[PBE] YLuAl2O6 (space group P-3m1): ε(0) = 15.8
[r2SCAN] lithium borofluoride (LiBF4) (space group Cmcm): ε(0) = 4.8
[PBE] Ba2ZrSnO6 (space group P4/mmm): ε(0) = 37.3
[PBE] Ca2ScTaO6 (space group Pmm2): ε(0) = 64.1
[LDA] MgCdZn2O4 (space group Pmm2) (remark: doubtful): ε(0) = 9.3
[PBE] GaAl2B2N5 (space group R3m): ε(0) = 11.2
[PBE+D3(BJ)] ordered AlSe0.5S0.5 (space group P-6m2), at 4 GPa: ε(0) = 9.1
[PBEsol] ordered Sn0.5Si0.5O2 (space group I4_1/a): ε(0) = 17.0
[PBE+D3(BJ)] WSeTe (space group P63mc), -1.5% biaxial strain in the (0001) plane: ε(0) = 15.9
[PBEsol] anatase-type zirconium(IV) oxide: ε(0) = 15.5 [experimental value: ZrO2 (phase not stated): static permittivity 25 (approximate value)]
[PBEsol] Ba2TiSnO6 (space group Fm-3m): ε(0) = 30.9
[PBE] rock-salt caesium chloride: ε(0) = 6.5 [experimental value: CsCl (Pm-3m): static permittivity 7.2]
[PBEsol] ordered Cd0.2Mg0.8O (space group I-4m2), -2.4% equibiaxial strain in (001): ε(0) = 6.9
[PBEsol] tetragonal potassium acid fluoride: ε(0) = 6.0
[PBEsol] Mg3SeTe2 (space group P3m1), ε_biax = +1% in the (0001) plane, all other strains zero: ε(0) = 8.0
[PBEsol] argutite (germanium(IV) oxide), -3.6% uniaxial deformation along [001], cell otherwise fixed: ε(0) = 13.1 [experimental value: unstrained GeO2 (P42/mnm): static permittivity 14.5 (single crystal, in the basal plane, infrared reflectance)]
[PBE+D3(BJ)] cadmium dichloride (CdCl2) (space group R-3m), -1% equibiaxial strain in (0001): ε(0) = 6.8
[PBEsol] NaLi2H3 (space group P-3m1): ε(0) = 12.5
[PBEsol] aluminium antimonide (AlSb) (space group F-43m), -2.4% uniaxial deformation along [110], cell otherwise fixed: ε(0) = 12.9 [experimental value: unstrained AlSb (F-43m): static permittivity 12.04]
[PBEsol] α-quartz beryllium difluoride (space group P3_121): ε(0) = 3.5
[r²SCAN+D4] KCl (space group Fm-3m), on the lattice of RbCl: ε(0) = 6.8 [experimental value: unstrained KCl (NaCl type, Fm-3m): static permittivity 4.85 (infrared reflectivity oscillator fit)]
[PBEsol] ordered Mg0.75Cd0.25O (space group Pm-3m): ε(0) = 18.1
[PBEsol] NaInS2 (space group R-3m): ε(0) = 14.5
[r²SCAN+D3(BJ)-ATM] Sr2HfGeO6 (space group Fm-3m): ε(0) = 25.2